Computed values

Within r²SCAN+rVV10, W3SSe5 (space group P3m1, trigonal) (on the lattice of Zr3SSe5) (remark: without LO-TO splitting) is found to have an ω_max(Γ) of 268 cm⁻¹.
RbGaTe2 (space group I4/mcm, tetragonal) was studied in r²SCAN, where its harmonic average of the effective mass of holes over crystal directions equals 0.676 m_e.
GeCdSn2SbAs3 (space group Cm) was studied in GGA-PBEsol, where its density of states within about 0.2 eV of the Fermi energy equals 0.300 states/eV per atom.
SnZn3Se2Te2 (space group Amm2, orthorhombic) was studied in HSE, where its conduction-band effective mass equals 0.33 m_e.
Within r²SCAN, InPbSb (space group P3m1, trigonal) is found to have a V/N of 31.1 Å³ per atom.
Within GGA-PBEsol, D019 WCo3 (space group P63/mmc) (-2% biaxial strain in the (0001) plane) is found to have a V/N of 10.8 Å³ per atom. When unstrained WCo3 (P63/mmc) is measured, the volume is 11.69 Å³/atom (diffraction).
Cd2Zn3S3Se2 (space group Imm2) was studied in HSE, where its calculated Eg (direct) equals 2.183 eV.
Within r²SCAN+D3(BJ), AsSe2 (space group P21, monoclinic) is found to have a calculated energy gap of 0.93 eV.
LaPtGe3 (space group I4mm, tetragonal) (+1.5% uniaxial strain along [001]) was studied in GGA-PBEsol, where its density of states within about 0.2 eV of the Fermi energy equals 0.271 states/eV per atom, its strain energy per atom equals 1.587 meV per atom and its σ_uniaxial (tensile > 0) equals 1.594 GPa.
NaBiSn2O6 (space group Imm2, orthorhombic) was studied in sX-LDA, where its calculated energy gap equals 3.35 eV.
Within r²SCAN+D3(BJ), β-GaS (space group P63/mmc, hexagonal) is found to have a lowest ω_opt(Γ) (< 0 if imaginary) of 22.06 cm⁻¹.
Within SCAN+rVV10, InAl4N5 (space group I-4) (remark: doubtful: it includes the strain energy of another functional's geometry) is found to have a formation energy per atom of -1.38 eV per atom.
Within GGA-PBEsol, Cu2InGaTe4 (space group I-42m, tetragonal) (+1% biaxial strain in the (001) plane) is found to have a strain energy per atom of 1.047 meV per atom and an average in-plane normal stress (+ tensile, − compressive) of 0.601 GPa.
Within GGA-PBEsol, ScRhTe (space group F-43m, cubic) (remark: without LO-TO splitting) is found to have an ω_max(Γ) of 228 cm⁻¹.
Within r²SCAN, Ti4AlC2As (space group P-6m2) is found to have a formation energy per atom of -0.92 eV per atom.
Within DD-RSH-CAM, CsKTeBr4I2 (space group I-4m2) is found to have a calculated energy gap of 2.79 eV.
ZnNS3 (space group C2/m, monoclinic) was studied in r²SCAN+D3(BJ), where its ρ equals 3.437 g/cm³, its mean NN distance equals 1.862 Å, its lattice parameter a equals 5.602 Å, its b lattice parameter equals 9.694 Å, its c lattice constant equals 6.568 Å and its β (conventional cell) equals 108.0 deg.
Hf4SnS6Se4 (space group P3m1, trigonal) was studied in BEEF-vdW, where its harmonic average of the effective mass of holes over crystal directions equals 0.338 m_e.
Within HISS, NaRhS2 (space group R-3m, rhombohedral) is found to have a C13 of 42.00 GPa, a C33 of 93.84 GPa, a C44 of 31.15 GPa, a polycrystalline Poisson's ratio ν (Hill average) of 0.267, a longitudinal sound velocity vl (polycrystalline) of 5.466 km s⁻¹ and an isotropic aggregate VS of 3.080 km s⁻¹.
Within r²SCAN, BeAg2I4 (space group I-42m, tetragonal) is found to have a calculated Eg (direct) of 2.952 eV.
Within HSE, Mo2Co3Pt (space group P-6m2, hexagonal) (remark: doubtful) is found to have a formation energy per atom of 0.13 eV per atom.
Ca5MgGe2O2 (space group Imm2) was studied in rev-vdW-DF2 (remark: doubtful: it includes the strain energy of another functional's geometry), where its formation energy per atom equals -1.62 eV per atom.
CaPdRhGe2 (space group I-4m2) was studied in HSE, where its density of states within about 0.2 eV of the Fermi energy equals 0.449 states/eV per atom.
Within WC, Mg2AuAg (space group Fm-3m, cubic) (started as Fm-3m) is found to have a density of states within about 0.2 eV of the Fermi energy of 0.272 states/eV per atom and a mean Fermi velocity ⟨vF⟩ of 12.69 10⁵ m/s.
Within vdW-DF, TiFeCoSi (space group F-43m) (-0.75% biaxial strain in the (001) plane) is found to have a magnetic moment of 0.25 μB per atom. In the lab, unstrained TiFeCoSi (F-43m) shows a saturation moment per atom of 0.3108 μB (magnetometry).
SrN3I (space group P21/m, monoclinic) was studied in r²SCAN, where its ε(0) equals 12.7.
Within TASK, Mg3N2 (space group R-3c) (-0.5% uniaxial strain along [0001]) is found to have a calculated energy gap of 2.74 eV. Experiment gives unstrained Mg3N2 (anti-bixbyite, Ia-3) a band gap of 2.8 eV.
Within HSE, SrInGe (space group C2/m) is found to have a calculated energy gap of 0.00 eV.
ordered In0.8Ga0.2P (space group I-4, tetragonal) was studied in GGA-PBEsol (remark: without LO-TO splitting), where its ω_max(Γ) equals 351 cm⁻¹.
Rb2PbZnF6 (space group Fm-3m, cubic) was studied in HSE, where its calculated Eg (direct) equals 6.298 eV.
Within GGA-PBEsol, Zr3Nb5Pd2 (space group Amm2, orthorhombic) is found to have a ρ of 8.759 g/cm³, a mean NN distance of 2.770 Å, a lattice parameter a of 3.466 Å, a b lattice parameter of 4.636 Å, a c lattice constant of 22.44 Å and an average distance from Nb to its 14 nearest neighbors of 3.066 Å.
ordered CGe0.4Si0.6 (space group R3m, rhombohedral) was studied in HSE, where its density of states within about 0.2 eV of the Fermi energy equals 0.176 states/eV per atom.